Calculated properties

| crystal | space group | functional | remark | bulk modulus divided by modulus of rigidity | longitudinal sound velocity v$_L$ [km s⁻¹] | transverse sound velocity [km s⁻¹] | Debye sound velocity v$_D$ [km s⁻¹] | Debye temperature (Θ$_D$) [K] | κ$_{min}$ [W/m-K] | measured |
|---|---|---|---|---|---|---|---|---|---|---|
| rhombohedral GeInTe$_3$ | R-3, rhombohedral | r²SCAN+rVV10 | - | 1.76 | 2.81 | 1.60 | 1.77 | 167 | 0.33 | longitudinal speed of sound 2.573 km/s (polycrystal), transverse speed of sound 1.709 km/s (polycrystal), mean speed of sound 1.615 km/s (polycrystal, Debye average of longitudinal and transverse speeds) |
| tetragonal CuNi$_9$V$_2$ | P4/mmm, tetragonal | r²SCAN | metallic, and in good metals electrons carry most of the heat | 2.25 | 6.39 | 3.37 | 3.77 | 508 | 1.5 | - |
| tetragonal Cu$_2$Si$_2$Yb | I4/mmm, tetragonal | r²SCAN | metallic, and in good metals electrons carry most of the heat | 1.62 | 5.14 | 2.99 | 3.32 | 396 | 1.0 | Debye temperature 334 K (polycrystal, calorimetric, from T^3 term at 10-14 K, including 4f electronic contribution, low-temperature specific heat) |
| tetragonal ordered Sr$_{0.5}$Ca$_{0.5}$Pd | P4/mmm, tetragonal | r²SCAN | metallic, and in good metals electrons carry most of the heat | 2.64 | 3.64 | 1.83 | 2.05 | 213 | 0.49 | - |
| orthorhombic Ca$_3$In$_2$La | Pmc2$_1$, orthorhombic | r²SCAN | metallic, and in good metals electrons carry most of the heat | 1.83 | 3.63 | 2.04 | 2.27 | 211 | 0.42 | - |
| AlF3 | P4/mbm | r²SCAN | - | 1.57 | 8.68 | 5.10 | 5.65 | 737 | 2.0 | - |
| orthorhombic ordered Ba$_{0.5}$Sr$_{1.5}$Sn | Pmc2$_1$, orthorhombic | r²SCAN | - | 1.66 | 3.28 | 1.90 | 2.11 | 183 | 0.34 | - |
| Ba2MgB6O12 | R-3 | r²SCAN | - | 1.95 | 5.46 | 3.01 | 3.36 | 444 | 1.3 | - |
| tetragonal CrNb$_2$Pt$_9$ | P4/mmm, tetragonal | r²SCAN | metallic, and in good metals electrons carry most of the heat | 2.39 | 4.67 | 2.42 | 2.71 | 324 | 0.85 | - |
| tetragonal LaCuOS (lanthanum copper oxysulfide) | P4/nmm, tetragonal | r²SCAN | - | 2.10 | 4.90 | 2.65 | 2.95 | 343 | 0.86 | - |
| Ca3Si | Pnma | r²SCAN | metallic, and in good metals electrons carry most of the heat | 1.52 | 5.10 | 3.02 | 3.34 | 314 | 0.62 | - |
| tetragonal Br$_6$Cs$_3$Sb | P4$_2$/m, tetragonal | r²SCAN+rVV10 | - | 2.01 | 2.49 | 1.36 | 1.52 | 134 | 0.26 | - |
| monoclinic C$_{16}$H$_{14}$K$_2$N$_6$O$_5$ | C2, monoclinic | r²SCAN+rVV10 | - | 3.00 | 3.69 | 1.77 | 1.99 | 272 | 0.85 | - |
| orthorhombic BaReH$_9$ (barium nonahydridorhenate) | Cmcm, orthorhombic | r²SCAN | - | 1.92 | 3.40 | 1.88 | 2.10 | 287 | 0.84 | - |
| tetragonal Fe$_5$TaV$_4$ | P4/mmm, tetragonal | r²SCAN | metallic, and in good metals electrons carry most of the heat | 1.49 | 5.33 | 3.17 | 3.51 | 445 | 1.2 | - |
| tetragonal Br$_5$Cs$_3$Zn | I4/mcm, tetragonal | r²SCAN+rVV10 | - | 1.70 | 2.47 | 1.42 | 1.57 | 140 | 0.26 | - |
| monoclinic Pd$_2$O$_3$ (palladium sesquioxide) | C2/m, monoclinic | r²SCAN | - | 2.92 | 5.88 | 2.85 | 3.21 | 425 | 1.3 | - |
| tetragonal CrNTi | P4/nmm, tetragonal | r²SCAN | metallic, and in good metals electrons carry most of the heat | 1.20 | 8.26 | 5.19 | 5.72 | 772 | 2.1 | - |
| tetragonal As$_3$GaIr$_4$La$_2$ | P-4m2, tetragonal | r²SCAN | metallic, and in good metals electrons carry most of the heat | 2.74 | 4.50 | 2.23 | 2.50 | 281 | 0.71 | - |
| tetragonal Ag$_3$CoSc$_4$ | P4/mmm, tetragonal | r²SCAN | metallic, and in good metals electrons carry most of the heat | 2.43 | 4.77 | 2.46 | 2.75 | 308 | 0.76 | - |
| trigonal Cl$_6$GeTlY | P312, trigonal | r²SCAN+rVV10 | - | 3.97 | 2.73 | 1.19 | 1.34 | 128 | 0.29 | - |
| tetragonal Fe$_5$Pt$_4$ | I4/mmm, tetragonal | r²SCAN | metallic, and in good metals electrons carry most of the heat | 3.08 | 4.59 | 2.18 | 2.46 | 305 | 0.86 | - |
| La2CuSi2 | C2/m | r²SCAN | metallic, and in good metals electrons carry most of the heat | 1.35 | 4.48 | 2.74 | 3.02 | 316 | 0.68 | - |
| ErMgPd | P-62m | r²SCAN | metallic, and in good metals electrons carry most of the heat | 3.93 | 3.69 | 1.61 | 1.81 | 196 | 0.50 | - |
| tetragonal ordered Hf$_{0.5}$Ti$_{0.5}$In | P4/mmm, tetragonal | r²SCAN | metallic, and in good metals electrons carry most of the heat | 1.64 | 4.43 | 2.57 | 2.85 | 311 | 0.72 | - |
| hexagonal Li$_3$Sn$_4$Zn$_2$ | P6$_3$/mmc, hexagonal | r²SCAN | metallic, and in good metals electrons carry most of the heat | 1.55 | 4.01 | 2.36 | 2.62 | 279 | 0.63 | - |
| cubic Fe$_4$NiZr | F-43m, cubic | r²SCAN | metallic, and in good metals electrons carry most of the heat | 2.12 | 5.76 | 3.10 | 3.46 | 435 | 1.2 | - |
| trigonal MgO$_3$Zn$_2$ | P-3m1, trigonal | r²SCAN | - | 2.13 | 7.13 | 3.83 | 4.28 | 600 | 1.8 | - |
| Rb2LiVS4 | Fddd | r²SCAN+rVV10 | - | 1.92 | 3.39 | 1.88 | 2.09 | 208 | 0.44 | - |
| orthorhombic Li$_4$N$_3$Ta | Ibca, orthorhombic | r²SCAN | - | 1.35 | 5.97 | 3.65 | 4.03 | 549 | 1.5 | - |
| cubic Al$_2$OZr$_3$ | P4$_1$32, cubic | r²SCAN | metallic, and in good metals electrons carry most of the heat | 1.57 | 6.83 | 4.01 | 4.45 | 518 | 1.3 | - |
| tetragonal MoSi$_2$V$_5$ | P-4m2, tetragonal | r²SCAN | metallic, and in good metals electrons carry most of the heat | 2.16 | 7.38 | 3.95 | 4.41 | 557 | 1.5 | - |